[r2SCAN] InCuNiCo2Ti3 (Pmm2, no. 25): volume = 14.0 A^3/atom
[r2SCAN] Sr4Mg3Zn5P8 (P3m1), (11-20) surface: surface energy = 0.99 J/m2
[r2SCAN+U] Ti3SiO8 (P2_1/m, no. 11): bulk modulus B_0 = 160 GPa
[r2SCAN] Cr3Zr2Si5 (P6_3/mmc, no. 194) (remark: the magnetic order is undecided): magnetic moment = 0.00 Bohr magnetons per atom
[r2SCAN] RuGd2O5 (P2_1/c, no. 14): calculated density = 8.55 g/cm³, energy relative to the most stable decomposition products = 72 meV atom⁻¹, cohesion energy = 6.32 eV/atom, electronic density of states at the Fermi level N(E_F) = 0.21 per eV per atom
[HSE06] ScLiP8 (P-1, no. 2): calculated direct band gap = 1.06 eV
[r2SCAN] CoPt2Zn (P4/mmm): calculated density = 15.48 g/cm³, energy relative to the most stable decomposition products = 14 meV atom⁻¹, cohesion energy = 4.74 eV/atom, electronic density of states at the Fermi level N(E_F) = 0.45 per eV per atom
[r2SCAN] GaMn (Pmma, no. 51), (011)-oriented surface: surface energy = 1.20 J/m2
[r2SCAN+U] FeMg2O3 (P2_1/m, no. 11): highest magnetic moment on any atom = 3.44 μB, saturation magnetization = 0.00 T, min(E_non-FM) − E_FM = -15 meV per magnetic atom
[r2SCAN] Ru2CuSn (P3): magnetic moment = 0.00 Bohr magnetons per atom
[r2SCAN+rVV10] NiCuYS4 (P4_122, no. 91): magnetic moment = 0.00 Bohr magnetons per atom
[PET-OMat, harmonic, on a structure that the potential relaxed and DFT didn't] In2MoO5 (Pnma): frequency of the softest zone-centre optic mode with a machine-learning interatomic potential (negative when imaginary) = 46 cm⁻¹, ML-potential frequency of the top Gamma-point phonon excluding the LO shift = 764 cm⁻¹, minimum phonon frequency over cell-doubling q-points with a machine-learned interatomic potential (negative values denote imaginary frequencies) = 28 cm⁻¹, largest imaginary phonon frequency from a machine-learning potential (given as negative, 0 if none) = 0 cm⁻¹, upper limit of the phonon spectrum predicted by an ML potential = 883 cm⁻¹, average phonon frequency from a machine-learning interatomic potential = 310 cm⁻¹
[r2SCAN] tetragonal dichromium boride: volume = 9.2 A^3/atom; vs experimental value: volume = 9.67 Å³/atom (diffraction)
[r2SCAN+D4] antimony arsenide (R-3m, no. 166): shear modulus μ = 18 GPa, E-modulus = 44 GPa
[HSE06] Cu3In2Ga3P2S6 (I-42m): calculated direct band gap = 1.77 eV
[PET-MAD, harmonic, on a structure that the potential relaxed and DFT didn't] gallium suboxide (P2_1/c, no. 14): frequency of the softest zone-centre optic mode with a machine-learning interatomic potential (negative when imaginary) = -16 cm⁻¹, ML-potential frequency of the top Gamma-point phonon excluding the LO shift = 693 cm⁻¹, minimum phonon frequency over cell-doubling q-points with a machine-learned interatomic potential (negative values denote imaginary frequencies) = -35 cm⁻¹, largest imaginary phonon frequency from a machine-learning potential (given as negative, 0 if none) = -35 cm⁻¹, upper limit of the phonon spectrum predicted by an ML potential = 695 cm⁻¹
[PBEsol+DMFT at 600 K, paramagnetic] CoI2O8 (Ama2, no. 40), double counting: following, kelvin: 600: paramagnetic DFT+DMFT gap = 0.4 eV, largest dynamically screened local magnetic moment along a single axis in the paramagnetic phase (DMFT) = 1.00 μB, largest equal-time local moment ⟨m_z²⟩^(1/2) from dynamical mean-field theory (DMFT) = 1.55 μB
[r2SCAN+rVV10] InHg4AsSe4 (R3m, no. 160): volume = 29.0 A^3/atom
[HSE06] Au2PtCs4 (I-42d, no. 122): calculated direct band gap = 2.10 eV, calculated band gap in the presence of spin-orbit coupling = 1.73 eV
[HSE06] MoNiCuO5 (C2/c, no. 15): HSE06-calculated average altermagnetic (AM) splitting of opposite-spin bands = 0.070 eV
[HSE06] Re2Nb2Ba3K2O13 (Amm2, no. 38): calculated bandgap energy = 1.33 eV
[r2SCAN+U] ScFeZn2O5 (P2/m, no. 10): volume = 11.6 A^3/atom
[r2SCAN] Heusler Co2MnSb (Fm-3m): highest magnetic moment on any atom = 3.60 μB, saturation magnetization = 1.31 T, abs((N_↑ − N_↓)/(N_↑ + N_↓)) at E_F = 100 %, min(E_non-FM) − E_FM = 210 meV per magnetic atom
[r2SCAN, quasi-harmonic to first order] PdFe4Nb5 (C2/m, no. 12): mean linear thermal expansion coefficient at 300 K from r2SCAN = 7.3 10⁻⁶/K, linear thermal expansivity α averaged from 300 K to 1000 K using the r2SCAN meta-GGA = 7.7 10⁻⁶/K, mode-averaged Grüneisen parameter at 300 K calculated with the r²SCAN functional = 1.45, thermal pressure coefficient αK_T at 300 K calculated with r²SCAN = 3.79 MPa/K
[r2SCAN] Co3Mn2VB3 (Pmma, no. 51): bulk modulus B_0 = 243 GPa
[r2SCAN] Ti2ScN2 (Immm, no. 71), (011)-oriented surface: surface energy = 2.31 J/m2
[r2SCAN+rVV10] MgSmBa2N3 (P2_1/m, no. 11): calculated density = 5.40 g/cm³, energy relative to the most stable decomposition products = 59 meV atom⁻¹, electronic density of states at the Fermi level N(E_F) = 0.03 per eV per atom
[r2SCAN] Co4Mg3Ge3 (P2_1/m, no. 11) (remark: the magnetic order is undecided): magnetic moment = 0.19 Bohr magnetons per atom
[r2SCAN] Ti3ON3 (I-43m, no. 217): calculated density = 4.49 g/cm³, energy relative to the most stable decomposition products = 58 meV atom⁻¹, cohesion energy = 6.54 eV/atom, electronic density of states at the Fermi level N(E_F) = 0.20 per eV per atom
[HSE06] Cu20Zn3Be7O40 (I-4m2): calculated bandgap energy = 1.60 eV
[r2SCAN+rVV10] Bi3PtSr3Fr5 (Pmn2_1, no. 31): calculated density = 6.73 g/cm³
[r2SCAN] Pd9Te (Cmmm, no. 65) (remark: the magnetic order is undecided): magnetic moment = 0.00 Bohr magnetons per atom